DFT results

We ran PET-OMat-S (machine-learned potential) on B2 TiRh (Pm-3m, #221) and found that its atomic volume is 15.0 A^3/atom. Experimentally, TiRh (P4/mmm) has a volume of 14.95 Å³/atom (diffraction).
When HfNbSn2S8 (Cm, #8) is calculated with PBE+D3(BJ), the atomic volume is 21.7 A^3/atom.
We ran GGA-PBEsol on hexagonal Pt2Si (-1.5% uniaxial strain along [1-100]) and found that its atomic volume is 14.4 A^3/atom. In the lab, unstrained Pt2Si (I4/mmm) shows a volume of 15.49 Å³/atom (diffraction).
We ran GGA-PBE on MoP (Fm-3m, #225) and found that its atomic volume is 15.1 A^3/atom. As measured, MoP (P-6m2) has a volume of 14.35 Å³/atom (diffraction).
We ran PBE+D3 on CuPt-ordered In2PAs and found that its atomic volume is 27.6 A^3/atom.
When PbTi2SiO8 (P3m1, #156) (at 2 GPa) is calculated with PET-OMAD-S (machine-learned potential), the atomic volume is 23.8 A^3/atom.
We ran r²SCAN on rock-salt SnSe (Fm-3m) and found that its atomic volume is 27.1 A^3/atom. In experiments on it, the volume is 27.27 Å³/atom (diffraction).
When Pb2ZrTiO6 (Pmm2, #25) is calculated with LDA+U, the atomic volume is 13.2 A^3/atom.
We ran GGA-PBEsol on Nb2Si3C5 (R3m, #160) and found that its atomic volume is 11.8 A^3/atom.
We ran SevenNet-l3i5 (machine-learned potential) on La2NiTiO6 (Fm-3m, #225) and found that its atomic volume is 12.2 A^3/atom.
We ran GGA-PBE on TbMnSi (Pnma, #62) and found that its atomic volume is 18.6 A^3/atom. In experiments on it, the volume is 18.98 Å³/atom (diffraction).
When Li13Sn5 (P-3m1, #164) (-1.6% uniaxial strain along [1-100]) is calculated with GGA-PBEsol, the atomic volume is 17.3 A^3/atom. Measurements on unstrained Li13Sn5 (P-3m1) find a volume of 18.20 Å³/atom (diffraction).